DFT results

* orthorhombic Ru₂Zn₃Sn₂ (Pnma, No. 62): r²SCAN+rVV10 volume 16.5 A^3/atom; vs experimental value: volume 16.77 Å³/atom (293 K, diffraction)
* tetragonal HfSiTe (P4/nmm, No. 129): r²SCAN+rVV10 volume 22.1 A^3/atom; vs experimental value: volume 21.84 Å³/atom (diffraction)
* Mg2PbBi2 (P-3m1): optB86b-vdW volume 31.1 A^3/atom
* tetragonal Si₃As₄ (I-42m, No. 121): r²SCAN+rVV10 volume 21.6 A^3/atom
* RbBaMn4As4 (P4/mmm): r2SCAN meta-GGA volume 24.0 A^3/atom
* monoclinic Hg₂ZnSe₃ (Cc, No. 9): r²SCAN+rVV10 volume 26.6 A^3/atom
* monoclinic K₅Bi₂Sb₂ (C2/m, No. 12): r2SCAN meta-GGA volume 41.3 A^3/atom
* orthorhombic Hf₃CN₂ (Immm, No. 71): r2SCAN meta-GGA volume 11.9 A^3/atom
* Sc2TiCo5B2 (P4/mbm): r²SCAN+rVV10 volume 11.3 A^3/atom
* tetragonal Ti₂Ta₂In (I4/mmm, No. 139): GGA-PBEsol volume 17.8 A^3/atom
* cubic SrPd₃O₄ (Pm-3n, No. 223): r2SCAN meta-GGA volume 12.5 A^3/atom; vs experimental value: volume 12.36 Å³/atom (diffraction)
* cubic TaV₄Tc₃ (Im-3m, No. 229): r2SCAN meta-GGA volume 14.0 A^3/atom